tetragonal Cd2ZnS3 (I-4m2) by PW91 -> cell volume per atom 24.1 Å³/atom
rutile TiO2 (P42/mnm), +2% uniaxial strain along [001] by DFT-LDA -> cell volume per atom 10.1 Å³/atom; vs experimental value: unstrained TiO2 (P42/mnm): volume 10.41 Å³/atom (diffraction)
BiSb3SeTe5 (Cm), -3% biaxial strain in the (100) plane by PBE+D3 -> cell volume per atom 31.8 Å³/atom
trigonal PtCuAl (P3m1) by DFT (PBEsol) -> cell volume per atom 13.9 Å³/atom
1T-HfS2 (P-3m1) by PBE+D3(BJ) -> cell volume per atom 21.6 Å³/atom
tetragonal Ti2CN (P4/mmm), +1.5% equibiaxial strain in (100) by PET-OMat-S (machine-learned potential) -> cell volume per atom 10.1 Å³/atom
trigonal HfSnSi2O8 (P3), at 4 GPa by PET-OMat-S (machine-learned potential) -> cell volume per atom 18.5 Å³/atom
hexagonal Mo3InTe3 (P6_3/m) by DFT-LDA -> cell volume per atom 24.3 Å³/atom
cubic SrTiO3 (Pm-3m) by WC -> cell volume per atom 11.8 Å³/atom; vs experimental value: volume 11.91 Å³/atom (diffraction)
Ag2PdO2 (Immm) by DFT (PBEsol) -> cell volume per atom 13.3 Å³/atom; vs experimental value: volume 13.56 Å³/atom (diffraction)
cubic YPb3 (Pm-3m), at 10 GPa by r2SCAN+SOC -> cell volume per atom 25.0 Å³/atom; vs experimental value: YPb3 (Pm-3m) at ambient pressure: volume 27.89 Å³/atom (diffraction)
monoclinic PtAs2 (C2/c) by PET-OMat-S (machine-learned potential) -> cell volume per atom 20.6 Å³/atom; vs experimental value: PtAs2 (Pa-3): volume 17.70 Å³/atom (diffraction)
Cd2STe (P4/mmm) by DFT (PBE) -> cell volume per atom 24.9 Å³/atom
rhombohedral YSc4N5 (R-3m), +1% [0001] uniaxial strain by MACE-MPA-0+D3(BJ) (machine-learned potential) -> cell volume per atom 11.9 Å³/atom
orthorhombic Fe3Co2Pt (Cmmm) by DFT (PBE) -> cell volume per atom 12.4 Å³/atom
Ba2ZrTiO6 (Pmm2), +1% biaxial strain in the (010) plane by MACE-MPA-0 (machine-learned potential) -> cell volume per atom 14.7 Å³/atom
rock salt GaN (Fm-3m), -0.8% [111] uniaxial strain by DFT-LDA -> cell volume per atom 9.1 Å³/atom; vs experimental value: unstrained GaN (P63mc): volume 11.52 Å³/atom (diffraction)
rhombohedral Zr2S3Te (R-3m) by DFT (PBE) -> cell volume per atom 25.6 Å³/atom
tetragonal MnFeCo3Ni3 (P-4m2), at 12 GPa by DFT (PBEsol) -> cell volume per atom 10.0 Å³/atom
cubic Mo3Cr2B (P4_132) by DFT (PBE) -> cell volume per atom 13.2 Å³/atom
trigonal BaSi2 by PBE+D3 -> cell volume per atom 25.0 Å³/atom; vs experimental value: volume 25.20 Å³/atom (diffraction)
trigonal InGaPAs (P3m1), +0.5% equibiaxial strain in (11-20) by PET-OMat-S+D3(BJ) (machine-learned potential) -> cell volume per atom 24.4 Å³/atom
orthorhombic ZrTi3O8 (Cmmm) by GFN1-xTB (tight binding) -> cell volume per atom 9.8 Å³/atom
CdI2-type HfSe2 by PBE+D3(BJ) -> cell volume per atom 24.2 Å³/atom